Calculated properties

compound	space group	system	theory	remark	result	lab value
Mg3Zr4Al	P4/mmm	-	rVV10	-	electronic density of states near the Fermi level (within about 0.2 eV) 0.782 states/eV per atom	-
PbGe₂Cl₆	C2/m	uniaxial ε_[100] = -3%, ε_⊥ = 0	LMBJ	-	effective mass of electrons 0.67 m_0	-
In₂BPAs₂	Imm2	-	PBEsol	-	volume 22 Å3/atom	-
ordered Hf₀.₅Ti₀.₅Cr₂	Pmma	uniaxial ε_[100] = -4.5%, ε_⊥ = 0	HSE06	-	calculated band gap 0.0 eV	-
C6H2B2Cl2Se4	P-1	-2% biaxial strain in the (001) plane	BEEF-vdW	-	effective mass of electrons 1.18 m_0	-
In₅AlP₄Sb₂	Cm	uniaxial strain ε = -1% along [010]	PET-OMAD-S (machine-learned potential)	-	volume 27 Å3/atom	-
Ba₂MnSO₆	P4/mmm	-	r2SCAN	not the ground state	ρ 6.087 g cm⁻³; mean nearest-neighbour distance 2.047 Å; unit cell dimension a 3.946 Å; c 8.017 Å; mean S-site bond distance (CN = 6) 1.869 Å	-
V6RhGa	Pm-3	-2.25% biaxial strain in the (110) plane	PET-OMAD-S (machine-learned potential)	-	volume 13 Å3/atom	-
Co2Pt	Cmcm	-1.2% uniaxial strain along [100]	LDA	-	electronic density of states near the Fermi level (within about 0.2 eV) 0.788 states/eV per atom; DOS spin polarization near E_F -55.17 %; maximum atom-resolved spin moment 1.717 μ_B; magnetocrystalline anisotropy energy E_MCA (positive favors an easy axis) 0.440 meV per atom; K_u 6.007 MJ/m³; orbital moment m_orb of the most strongly magnetic element 0.045 μ_B	-
ZrMnRh₂	P4/mmm	-	r2SCAN	-	electronic density of states near the Fermi level (within about 0.4 eV) 0.305 states/eV per atom; maximum atom-resolved spin moment 4.050 μ_B	-
HfSeTe	I2₁2₁2₁	-	r2SCAN	-	volume 38 Å3/atom	-
Ti4CrC2N3	I4mm	-	HSE06	not the ground state	electronic density of states near the Fermi level (within about 0.2 eV) 0.235 states/eV per atom; DOS spin polarization near E_F 7.68 %; maximum atom-resolved spin moment 2.409 μ_B	-
PbFCl-type BiOBr	-	-1.5% (001) biaxial strain	HSE06+D3	-	unit cell dimension a 3.838 Å; c 8.672 Å; ρ 7.926 g cm⁻³; mean nearest-neighbour distance 2.584 Å; minimum first-shell distance around O 2.300 Å; d_max from O to its first coordination shell 2.300 Å	unstrained BiOBr (P4/nmm): density = 8.1 g/cm³; unstrained BiOBr (tetragonal, P4/nmm): a = 3.915, c = 8.076 Å
MgMnIrPt	F4̄3m	-	HSEsol	not the ground state	lowest zone-center optical phonon frequency (negative if imaginary) 138.7 1/cm	-
Mn3SeO8	P2	-	r2SCAN	not the ground state	heat of formation -1.6 eV/atom	-
YPd₂Ge₂	P4/nmm	-	PET-OMat-S (machine-learned potential)	-	heat of formation -0.8 eV/atom	-
SrRu₂GeAs	Cm	-	LDA	-	electronic density of states near the Fermi level (within about 0.4 eV) 0.486 states/eV per atom	-
Hf₄BP₃	Pm3̄m	-	revTPSS	-	electronic density of states near the Fermi level (within about 0.2 eV) 0.328 states/eV per atom	-
Gd₂WO₆	I4̄2m	-	CHGNet 0.3.0 (machine-learned potential)	-	elastic stiffness constant C44 3.58 GPa; Hill-averaged Poisson ratio 0.430	-
CF₅NS₂	P1̄	-	rev-vdW-DF2	-	effective mass of electrons 2.79 m_0	-
Ta2CoSi2	P4/mbm	-	TM	-	heat of formation -0.6 eV/atom	-
half-Heusler MgCuSb	F4̄3m	-1.5% (001) biaxial strain	LDA	-	volume 19 Å3/atom	unstrained MgCuSb (F-43m): volume = 19.55 Å³/atom (diffraction)
GeSi₅	C222	+3% (001) biaxial strain	r2SCAN	-	volume 21 Å3/atom	-
Li₇Ni₂	P3̄1m	-	r2SCAN	-	heat of formation 0.1 eV/atom	-
Zn₂SeO	P4̄m2	-	LDA	-	effective mass of electrons 0.10 m_0	-
Ti₂Ru₇	Fmmm	uniaxial strain ε = +1% along [001]	optB88-vdW	-	calculated band gap 0.0 eV	-
CrCo3S4	P-43m	-	BLYP	doubtful: the average over energy may be far from the value at the Fermi level itself, and can even change the other way	electronic density of states near the Fermi level (within about 0.2 eV) 0.866 states/eV per atom	-
RbAlSbH	P6₃mc	-	PET-OMAD-S (machine-learned potential)	-	lowest zone-center optical phonon frequency (negative if imaginary) 43.69 1/cm	-
Ca2CoZn2	Immm	-	PBEsol	-	heat of formation -0.1 eV/atom	-
beta-Mn₂V₂O₇	-	-2.4% (001) biaxial strain	PBEsol+DMFT	-	largest paramagnetic-state d-shell local moment at long times 4.802 μ_B; maximum short-time (τ = 0) d-shell moment 4.823 μ_B	-
ordered K₀.₂₅Rb₀.₇₅I	Cmmm	-	HSE06	-	volume 50 Å3/atom	-
MoNi₃	P6₃/mmc	-	GAM	without LO-TO splitting	top zone-centre optical mode 274 1/cm	-